Computed values

Mg1 O2 Zn1 (Pmn2₁) | LDA (VWN) | calculated smallest direct gap 1.669 eV [experiment: Mg1 O2 Zn1 (alloy, P63mc): band gap = 4.5 eV (film)]
As1 In3 P1 Sb1 (P3m1) | GGA-PBE | formation energy -0.16 eV per atom
SnSi4Ge5 (Imm2) | GGA-PBE | volume 23.3 Å³ per atom
Ge1 Si4 (R-3m), +1.5% axial strain in the [1-100] direction | GFN1-xTB (tight binding) | energy relative to the unstrained cell 1.829 meV/atom | uniaxial stress, positive in tension 1.733 GPa
WMo2VS8 (Imm2) | r2SCAN+D3(BJ) | formation energy -1.03 eV per atom
Mo1 Si4 W1 (Cmmm), -1.5% equibiaxial strain in (100) | DFT-LDA | longest distance from W to its first shell of neighbours 2.591 Å | strain normal to the (100) plane 0.526 %
moissanite-6H (carborundum), P63mc starting geometry (form 1) | r²SCAN (remark: doubtful: it includes the strain energy of another functional's geometry) | energy relative to the P3m1 structure -0.20 meV/atom
As2 Br1 Cl1 Mg4 (P2/m) | GGA-PBE (remark: doubtful: the cell's symmetry or starting geometry may have kept it from a lower structure) | formation energy -0.92 eV per atom
2H delafossite silver aluminium oxide | HSE | calculated smallest direct gap 3.939 eV
Al1 Ga1 P2 (R3m) | GGA-PBE | density 3.152 g/cm³ | mean distance to the nearest neighbour 2.384 Å | lattice constant a 3.895 Å | lattice constant c 19.08 Å | mean distance from the Ga site to its 4 nearest neighbours 2.388 Å
Ge3 Pt4 Si1 (I4mm) | MACE-MPA-0 (machine-learned potential) (remark: without LO-TO splitting) | highest zone-center phonon frequency 341 cm⁻¹
plumbous bromide, 2D form | r²SCAN | lowest optical phonon at the zone centre (negative if imaginary) 59.81 cm⁻¹
InScSe3 (P63/mmc) | r2SCAN+rVV10 | hole mass (harmonic mean over directions) 0.149 m_e
hcp Re (P63/mmc), +0.75% biaxial strain in the (0001) plane | EAM (force field) | volume 14.9 Å³ per atom [experiment: unstrained Re (P63/mmc): volume = 14.71 Å³/atom (diffraction)]
Ag3 Mn2 O6 Pd1 (C2/m) | PBE+U | formation energy -1.16 eV per atom
B2 N1 P1 (R3m) | GGA-PBE (remark: without LO-TO splitting) | highest zone-center phonon frequency 996 cm⁻¹